formula, space group, functional, formation energy [eV/atom], lab value
As2Sc4Se3, No. 12, r2SCAN meta-GGA, -1.7, -
AuCu3, No. 25, PET-OMat-S (machine-learned potential), 0.0, "AuCu3 (Pm-3m): formation enthalpy -29 kJ/mol, or -0.074 eV/atom (320 K)"
CrB-type GeY, -, DFT (PBEsol), -1.0, -
LaLiIn5, P4/mmm, SevenNet-0 (machine-learned potential), -0.4, -
MgCeRu2P2, P-3m1, N12, -0.9, -
IrRu6, R-3m, r2SCAN+rVV10, 0.1, -
C10H6As4S4, No. 69, r2SCAN+D3(BJ)-ATM, 0.2, -
BaSb5O8, P4/m, r2SCAN+D3(BJ), -1.4, -